Computed values

Q: What does HSE give for NaBeSb (sodium beryllium antimonide) (P4/nmm)?
A: The calculated VBM–CBM gap is 1.01 eV.

Q: What does r²SCAN give for SrMnRuGe2 (strontium manganese ruthenium germanide) (P4/nmm)?
A: The calculated VBM–CBM gap is 0.00 eV.

Q: What does r²SCAN give for Re6Co6Be intermetallic (R-3m)?
A: The calculated VBM–CBM gap is 0.00 eV.

Task: estimate the r²SCAN+U result for Mn2UO6 (manganese uranium oxide) (P312).
Answer: calculated VBM–CBM gap 1.67 eV

Task: estimate the an optimally tuned hybrid with spin-orbit coupling result for PbS2O7 (P-1).
Answer: calculated VBM–CBM gap 7.41 eV

Task: estimate the GGA-PBE result for EuSiO3 (Pm-3m).
Answer: calculated VBM–CBM gap 0.00 eV

Q: What does r²SCAN+rVV10 give for PbSnS2 (Cm)?
A: The calculated VBM–CBM gap is 1.05 eV.
In the lab, PbSnS2 (Pnma) shows an optical gap of 1.05 eV.

Q: What does DD-r²SCANH with spin-orbit coupling give for ZnHfN2 (zinc hafnium nitride) (P3m1)?
A: The calculated VBM–CBM gap is 3.50 eV.

Q: What does r²SCAN+D4 give for C3H2N2Cl4 (Cm)?
A: The calculated VBM–CBM gap is 3.39 eV.

Q: What does r²SCAN+rVV10 give for RbSb2O5F (I41md)?
A: The calculated VBM–CBM gap is 2.27 eV.

Q: What does HSE give for MgFeInTe4 (P3m1)?
A: The calculated VBM–CBM gap is 0.86 eV.

Task: estimate the DD-RSH-CAM with spin-orbit coupling result for orthorhombic ZnSnN2 (Pna21).
Answer: calculated VBM–CBM gap 1.52 eV

Q: What does r²SCAN give for GdSbO4 (I41/a)?
A: The calculated VBM–CBM gap is 3.27 eV.

Task: estimate the HSE result for BaPbAu2Cl4F2 (Cmm2).
Answer: calculated VBM–CBM gap 3.08 eV

Q: What does HSE give for LuOF (F-43m)?
A: The calculated VBM–CBM gap is 7.14 eV.

Task: estimate the HSE result for KInBr3 (potassium indium bromide) (P-3).
Answer: calculated VBM–CBM gap 3.32 eV

Q: What does r²SCAN give for Mn3Fe5As4 (manganese iron arsenide) (Pm)?
A: The calculated VBM–CBM gap is 0.00 eV.

Q: What does HSE give for La3NbSb5 (lanthanum niobium antimonide) (P63/mcm)?
A: The calculated VBM–CBM gap is 0.00 eV.

Q: What does r²SCANh give for La4O4Se3 (Amm2)?
A: The calculated VBM–CBM gap is 2.43 eV.
When it is measured, the band gap is 1.89 eV (diffuse reflectance).

Q: What does HSE give for Cs3Na(CN)2 (P-3m1)?
A: The calculated VBM–CBM gap is 0.47 eV.

Q: What does r²SCAN+U give for Ba2FeGeO6 (R-3m)?
A: The calculated VBM–CBM gap is 1.65 eV.

Q: What does r²SCAN+rVV10 give for Cd2Mn5Fe2S10 (cadmium manganese iron sulfide) (P-1)?
A: The calculated VBM–CBM gap is 0.33 eV.

Task: estimate the HSE result for BaAg2O4 (barium silver oxide) (Cmmm).
Answer: calculated VBM–CBM gap 2.32 eV

Task: estimate the r²SCAN+rVV10 result for ZrCl3 (zirconium chloride) (C2/m).
Answer: calculated VBM–CBM gap 0.46 eV